According to rev-vdW-DF2, B2 nickel monoaluminide has a shear modulus (isotropic average) of 73.7 GPa, an effective isotropic Young modulus Y of 192 GPa, an orientation-averaged Poisson's ratio of 0.306, a C11 of 214 GPa, a C12 of 141 GPa and a C13 of 141 GPa. As measured, it has a shear modulus of 71.5 GPa (B2, 298 K), a Young's modulus of 188 GPa (polycrystal, 298 K), a Poisson's ratio of 0.313 (polycrystal, 295 K), a C11 of 211.5 GPa (B2) and a C12 of 143 GPa (B2, single crystal, 298 K). According to LAK, orthorhombic KIn(TeO$_{3}$)$_{2}$ (Pnma, no. 62) (geometry optimized with r2SCAN) has a calculated E$_{gap}$ of 3.44 eV. At the r2SCAN0 level, Pb3BiV3O12 (Cc) shows a ΔH$_{f}$ of -2.09 eV/atom. According to BLYP, orthorhombic Cs$_{2}$MgSn$_{3}$Se$_{8}$ (P2$_{1}$2$_{1}$2$_{1}$, no. 19) (remark: it relaxed far from the starting structure) has a mean atomic volume of 43.1 Å³/atom. Experiment gives it a volume of 33.29 Å³/atom (293 K, diffraction). At the rev-vdW-DF2 level, Re4Si7 (Cm) shows a ΔH$_{f}$ of -0.38 eV/atom. At the HSEsol level, hexagonal ferric selenite (P6$_{3}$/m, no. 176) shows a ΔH$_{f}$ of -1.15 eV/atom. Experimentally, Fe2(SeO3)3 (phase not stated) has a formation enthalpy of -1706.2 kJ/mol (298 K). According to r2SCAN0, Reuss's bound, as under hydrostatic pressure, orthorhombic barium magnesium fluoride (Cmc2$_{1}$, no. 36) has a bulk modulus B$_{0}$ of 59 GPa. Experimentally, it has a bulk modulus of 60.65 GPa (orthorhombic, 293 K, adiabatic, Hill average of measured single-crystal constants, ultrasonic pulse). At the r2SCAN level, orthorhombic ZrGeTe$_{4}$ (Cmc2$_{1}$, no. 36) shows a unit-cell edge length a of 4.029 Å, a b of 16.794 Å and a unit-cell edge length c of 11.154 Å. In the lab, it shows a = 3.986, b = 15.95, c = 11.021 Å (orthorhombic layered, single crystal XRD, on the paper's own axes).